Computed values

compound & symmetry & system & observed & theory & remark & result \\
\hline
trigonal ordered In0.5Al0.5P & P3m1 & Si at the Al position (Si_{Al}), sublattice concentration 1/9 & In0.5Al0.5P (alloy, F-43m): smallest direct gap 2.69 eV (film, 5 K) & HSE03 & - & calculated widest gap in the density of states around E_F 1.295 eV; calculated energy separation between the highest filled and lowest empty states 0.245 eV; largest local spin magnetic moment μ_spin 0.130 Bohr magnetons \\
orthorhombic barium metatantalate (BaTa2O6) & Pbam & (100)-oriented surface, 12.2 Å slab & - & HSE06@PBE & - & VBM depth below vacuum 7.1 eV \\
trigonal W2Mo2Se5Te3 & P3m1 & neutral Cu at an interstitial site (Cu_{i}), pure-element reservoirs, 36-atom supercell & - & vdW-DF-C09 & doubtful: it includes the strain energy of another functional's geometry & formation energy 2.0 eV \\
Bi4Sb2Se6Te3 & - & free-standing 2D crystal & - & hybrid DFT (HSE06) & - & VBM depth below vacuum 6.1 eV \\